BiSnBr (space group P3m1), pressurized to 1 GPa by r2SCAN+D3(BJ) => volume per atom 29.0 Å³ per atom
AgFeTb (space group Pnma) by GGA-PBE => volume per atom 19.9 Å³ per atom
VTiO4 (space group Cmmm) by MACE-MPA-0 (machine-learned potential) => volume per atom 10.6 Å³ per atom
Ni5Pt2Fe (space group P4/mmm), -1.5% (001) biaxial strain by GGA-PBEsol => volume per atom 11.6 Å³ per atom
Ca2LaTaN4 (space group I-4m2) by PET-OMat-S (machine-learned potential) => volume per atom 14.5 Å³ per atom
Ti8N5 (space group P-4m2) by GGA-PBEsol => volume per atom 11.3 Å³ per atom
HfTe5 (space group Cmcm), -2% (010) biaxial strain by SevenNet-0+D3(BJ) (machine-learned potential) => volume per atom 30.7 Å³ per atom [experimental value: unstrained HfTe5 (Cmcm): volume 32.95 Å³/atom (diffraction)]
AlSb (space group F-43m), -3% uniaxial strain along [111] by LDA => volume per atom 28.0 Å³ per atom [experimental value: unstrained AlSb (F-43m): volume 28.86 Å³/atom (diffraction)]
GaCo4Ge3 (space group R3), -1% (11-20) biaxial strain by CHGNet 0.3.0 (machine-learned potential) => volume per atom 12.4 Å³ per atom
Ti8C5 (space group R-3m), +1.5% (0001) biaxial strain by PET-OMAD-S (machine-learned potential) => volume per atom 12.3 Å³ per atom
InPdMg2 (space group F-43m) by r²SCAN => volume per atom 18.2 Å³ per atom
In2Sb2Se3Te3 (space group Imm2), -3% uniaxial strain along [001] by LDA => volume per atom 26.8 Å³ per atom
AlRuLa2O6 (space group I4/m) by GGA-PBE => volume per atom 11.9 Å³ per atom
trigonal Te by MACE-MPA-0+D3(BJ) (machine-learned potential) (remark: doubtful: it relaxed to a cell whose proportions differ from the given one's by over 8%) => volume per atom 30.8 Å³ per atom [experimental value: volume 34.00 Å³/atom (diffraction)]
Sb4Se3Te3 (space group Pm), -2% strain applied along the [100] axis by PET-OMAD-S+D3(BJ) (machine-learned potential) => volume per atom 27.1 Å³ per atom
SnTiPb2O6 (space group Amm2) by MACE-MPA-0 (machine-learned potential) => volume per atom 13.7 Å³ per atom